Within AK13, tetragonal Sr2CrTaO6 (I4/m, No. 87) (remark: not the ground state) is found to have a maximum spin magnetic moment on a single atom of 2.855 μ_B.
A Fe atom occupying a Co lattice site (Fe_Co) in monoclinic Cu2CoSiO5 (C2/m, No. 12) (1 in 4) was studied in hybrid DFT (HSE06) (remark: doubtful), where its maximum spin magnetic moment on a single atom equals 3.669 μ_B.
BaUTe4 (C2/m) was studied in HISS (remark: doubtful: the k-mesh, or the interpolation on it, may be too coarse), where its maximum spin magnetic moment on a single atom equals 2.060 μ_B.
Within r2SCAN+rVV10, a Co atom occupying a Ni lattice site (Co_Ni) in orthorhombic ZrNiInSe3 (Cmcm, No. 63) (1 in 6) is found to have a maximum spin magnetic moment on a single atom of 2.168 μ_B.
Within DFT (PBEsol), the (101) facet of tetragonal CoIn2 (I4/mcm, No. 140) (6.3 Å film) (remark: doubtful: the cells may differ in a second way, such as a distortion that only some of them made, so their differences needn't come from the stated change) is found to have a maximum spin magnetic moment on a single atom of 0.860 μ_B.
The (001) surface of Y6CoBr10 (P-1) (8.4 Å film) was studied in hybrid DFT (HSE06), where its maximum spin magnetic moment on a single atom equals 1.071 μ_B.
An Au atom occupying a Cu lattice site (Au_Cu) in monoclinic KH3Cu2S2O10 (C2/m, No. 12) (1 in 4) was studied in WC, where its maximum spin magnetic moment on a single atom equals 0.568 μ_B.
tetragonal FePd2Au (P4/mmm, No. 123) was studied in hybrid DFT (HSE06) (remark: doubtful: the run may have ended in a false, metastable or unconverged electronic or spin state), where its maximum spin magnetic moment on a single atom equals 3.524 μ_B.
The (001) facet of monoclinic LiCrGe2O6 (C2/c, No. 15) (5.1 Å film) was studied in DFT (r2SCAN), where its maximum spin magnetic moment on a single atom equals 2.446 μ_B.
Within PBEsol+SOC, trigonal Li2ReI6 (P-31m, No. 162) (remark: not the ground state) is found to have a maximum spin magnetic moment on a single atom of 2.080 μ_B and a highest atom-resolved orbital moment mL in absolute value of 0.069 μ_B.
rhombohedral MgSc2MnO6 (R-3, No. 148) was studied in SOGGA, where its maximum spin magnetic moment on a single atom equals 2.700 μ_B.
The (010) facet of monoclinic Zr2CoS4 (Cm, No. 8) (8.9 Å film) was studied in hybrid DFT (HSE06), where its maximum spin magnetic moment on a single atom equals 1.837 μ_B.
Within DFT (r2SCAN), monoclinic gadolinium oxide (C2/m, No. 12) is found to have a maximum spin magnetic moment on a single atom of 6.754 μ_B.
The (010) facet of orthorhombic thallium manganese chloride (Pnma, No. 62) (7.5 Å film) was studied in hybrid DFT (HSE06), where its maximum spin magnetic moment on a single atom equals 4.564 μ_B.
Within optPBE-vdW, PuCl3 (P63/m) is found to have a maximum spin magnetic moment on a single atom of 4.999 μ_B.
Within PBEsol+SOC, CeTe2 (P4/nmm) is found to have a maximum spin magnetic moment on a single atom of 0.745 μ_B and a highest atom-resolved orbital moment mL in absolute value of 1.044 μ_B. As measured, CeTe2 (P4/nmm) has an ordered moment of 0.98 μB (for Ce, neutron powder diffraction).
Within DFT-LDA, trigonal CsYMnBr6 (P312, No. 149) is found to have a maximum spin magnetic moment on a single atom of 4.322 μ_B.
Within hybrid DFT (HSE06), α-Sr2CrO4 (I4/mmm, No. 139) is found to have a maximum spin magnetic moment on a single atom of 2.177 μ_B.
trigonal Mg2NiO3 (P-3m1, No. 164) was studied in DFT (PBEsol), where its maximum spin magnetic moment on a single atom equals 1.554 μ_B.
MgMoF6 (C2/m) was studied in HLE16, where its maximum spin magnetic moment on a single atom equals 1.972 μ_B.
trigonal CoAl2F9 (P-3m1, No. 164) was studied in hybrid DFT (HSE06), where its maximum spin magnetic moment on a single atom equals 3.370 μ_B.
A W atom occupying a Mo lattice site (W_Mo) in tetragonal vanadyl molybdate (P4/n, No. 85) (1 in 4) was studied in hybrid DFT (HSE06), where its maximum spin magnetic moment on a single atom equals 0.749 μ_B.
Cl substituting for O in H2Cu3O2F4 (P21/c) (1 in 8) was studied in DFT (r2SCAN) (remark: not the ground state), where its maximum spin magnetic moment on a single atom equals 0.743 μ_B.
Within HSE06+D3(BJ), trigonal W2V2S5Se3 (P3m1, No. 156) is found to have a maximum spin magnetic moment on a single atom of 1.196 μ_B.
monoclinic RhSe2O8 (C2/m, No. 12) was studied in HSE06+D3(BJ), where its maximum spin magnetic moment on a single atom equals 0.737 μ_B.
monoclinic Cs4RhO4 (C2/m, No. 12) was studied in PBEsol+SOC, where its maximum spin magnetic moment on a single atom equals 1.520 μ_B and its highest atom-resolved orbital moment mL in absolute value equals 0.091 μ_B.
The (100) facet of tetragonal MnGe4Se5 (I4, No. 79) (8.7 Å film) was studied in DFT-LDA, where its maximum spin magnetic moment on a single atom equals 4.105 μ_B.
A neutral Fr-site vacancy (V_Fr) in cubic Fr2PdBr6 (Fm-3m, No. 225) (36-atom cell) was studied in DFT (r2SCAN), where its maximum spin magnetic moment on a single atom equals 0.041 μ_B.
A Ru atom occupying a Ge lattice site (Ru_Ge) in argutite (germanium dioxide) (1 in 8) was studied in hybrid DFT (HSE06) (remark: doubtful: two programs disagree under PBEsol), where its maximum spin magnetic moment on a single atom equals 1.300 μ_B.
Within PBEsol+U+SOC, Ni2SiO4 (Fd-3m) is found to have a maximum spin magnetic moment on a single atom of 1.747 μ_B and a highest atom-resolved orbital moment mL in absolute value of 0.185 μ_B. Experiment gives Ni2SiO4 (Pnma) an ordered moment of 2.08 μB (for Ni, the larger of two sites' moments, at 2 K, by neutron diffraction, on a powder).
ZnV2O4 (R3m) was studied in DFT (r2SCAN), where its maximum spin magnetic moment on a single atom equals 1.643 μ_B. Experimentally, ZnV2O4 (phase not stated) has an ordered moment of 0.8 μB (for V, 4.2 K).
Within DFT (PBEsol), tetragonal Cs3MnH5 (I4/mcm, No. 140) is found to have a maximum spin magnetic moment on a single atom of 3.458 μ_B.